First-principles data

MACE-MPA-0 (machine-learned potential) run on CdIn₄As₄Te (R3m) (remark: without LO-TO splitting) finished: top optical phonon = 212 cm⁻¹
GFN1-xTB (tight binding) run on Sn₃Ge₄Si₅ (P3m1) finished: lowest optical phonon at the zone centre (negative if imaginary) = 21.97 cm⁻¹
PBEsol run on Ca₂Br₃Cl (Pm) finished: volume = 30.8 Å³ per atom
PBEsol run on In₂SeS, two-dimensional (2D) nanosheet finished: mean in-plane Young's modulus of the sheet = 53.03 N/m
PBEsol run on Na₄H₃F (P4/mmm), shear strain of +1.5% between the [110] and [001] directions finished: energy relative to the unstrained cell = 0.143 meV/atom, shear stress = 0.349 GPa
MACE-MPA-0 (machine-learned potential) run on beta-Sn3N4 (P63/m) finished: elastic constant C44 = 27.86 GPa
vdW-DF-cx run on InGaAsSb (Pmm2), at 2 GPa finished: volume = 23.0 Å³ per atom
PBE run on La₃LuO₆ (Cm) (remark: doubtful) finished: mean electron mass = 1.84 electron masses
PBEsol run on ScGa₃Al₂As₆ (P3m1) finished: density = 4.455 g/cm³, mean distance to the nearest neighbour = 2.468 Å, lattice constant a = 4.021 Å, lattice constant c = 20.17 Å, mean distance from the As site to its 4 nearest neighbours = 2.484 Å
HSE06@PBE run on CsBe2BO3F2 (R32), at 5 GPa finished: calculated smallest direct gap = 8.605 eV [expt.: CsBe2BO3F2 (R32) at ambient pressure: optical gap = 8.23 eV (UV absorption edge)]
optB88-vdW run on Hf₃Zr₂N₅ (C2/m), uniaxially strained by -2.4% along [001], zero transverse strain (remark: doubtful: it includes the strain energy of another functional's geometry) finished: energy relative to the unstrained cell = 17.26 meV/atom
PBEsol run on BaSr₂Ti₃O₉ (P3̄m1), +1% (0001) biaxial strain finished: calculated band gap = 1.72 eV
PBE0@PBE run on Hg₂MgZnS₄ (P3m1), P3m1 ordering, 10% unlike pairs finished: calculated band gap = 1.75 eV
PBEsol run on cubic calcium titanate, P = 6 GPa finished: volume = 11.1 Å³ per atom [expt.: CaTiO3 (Pnma) at ambient pressure: volume = 11.18 Å³/atom (diffraction)]
revPBE+D3(BJ) run on Ga₅P₃As₂ (R3m) (remark: doubtful: it includes the strain energy of another functional's geometry) finished: energy of formation = -0.32 eV per atom
r2SCAN run on LiNbO2 (P63/mmc), +3% biaxial strain in the (0001) plane finished: mean electron mass = 0.72 electron masses
LDA run on NbMoN₂ (P3̄m1) finished: lattice constant a = 2.882 Å, lattice constant c = 11.16 Å, density = 8.973 g/cm³, mean distance to the nearest neighbour = 2.160 Å, shortest distance from Mo to its first shell of neighbours = 2.153 Å, longest distance from Mo to its first shell of neighbours = 2.166 Å
PBEsol run on In2AsN (P-4m2), -3% biaxial strain in the (001) plane finished: volume = 20.7 Å³ per atom
Stillinger-Weber (force field) run on wurtzite zinc sulfide (P6₃mc), -2.4% (112̄0) biaxial strain finished: volume = 19.4 Å³ per atom [expt.: unstrained ZnS (P63mc): volume = 19.81 Å³/atom (diffraction)]
LAK run on Al₃AsSb₂ (P3m1) finished: calculated band gap = 0.97 eV
rVV10 run on GeO (Cmce) finished: mean electron mass = 0.38 electron masses
WC run on Ti₂CoCu (P4/mmm) finished: net moment = 0.11 μB per atom
vdW-DF2 run on Mg3Ag4In (R-3m), +0.5% biaxial strain in the (0001) plane finished: volume = 20.7 Å³ per atom
HSE06 run on GaTeCl, two-dimensional (2D) nanosheet finished: calculated band gap = 3.26 eV
PBEsol run on cadmium sulfide (F4̄3m), same cell size and shape as CdSe finished: bulk modulus = 32 GPa [expt.: unstrained CdS (P63mc): bulk modulus = 62 GPa]
PBEsol run on HfO2 (Pca21), +1.5% biaxial strain in the (001) plane finished: strain normal to the (001) plane = -0.963 %
SevenNet-0 (machine-learned potential) run on TaNbV₄ (F4̄3m) finished: longitudinal speed of sound in a polycrystal = 5.571 km/s, transverse speed of sound in a polycrystal = 2.327 km/s, elastic Debye temperature = 316.7 K
rev-vdW-DF2 run on WMo₃S₄Se₄ (Pm), -2% (001) biaxial strain finished: volume = 18.6 Å³ per atom
r2SCAN run on tin (P6₃/mmc) finished: elastic constant C33 = 90.04 GPa, elastic constant C44 = 21.66 GPa, Poisson's ratio (Hill average) = 0.254, Vickers hardness (empirical estimate) = 3.857 GPa, longitudinal speed of sound in a polycrystal = 3.726 km/s, transverse speed of sound in a polycrystal = 2.140 km/s [expt.: Sn (I41/amd): Poisson's ratio = 0.36, Vickers hardness = 0.0647 GPa (polycrystal, load 0.49 N, 298 K, Vickers microhardness), longitudinal speed of sound = 3380 m/s (293 K), transverse speed of sound = 1.67 km/s (293 K, isotropic solid)]
r2SCAN run on CdCrTe₂ (R3m) finished: energy of formation = -0.35 eV per atom
PET-MAD-S 1.6 (machine-learned potential) run on CsRbCl₂ (P4/mmm) finished: bulk modulus = 18 GPa
PBE run on Mn3Ir (P63/mmc), -2.25% uniaxial strain along [1-100] finished: lattice constant a = 5.092 Å, lattice constant c = 4.057 Å, density = 12.82 g/cm³, mean distance to the nearest neighbour = 2.441 Å, shortest distance from Mn to its first shell of neighbours = 2.406 Å, longest distance from Mn to its first shell of neighbours = 2.782 Å [expt.: unstrained Mn3Ir (L12 (AuCu3 type), Pm-3m): density = 11070 kg/m³]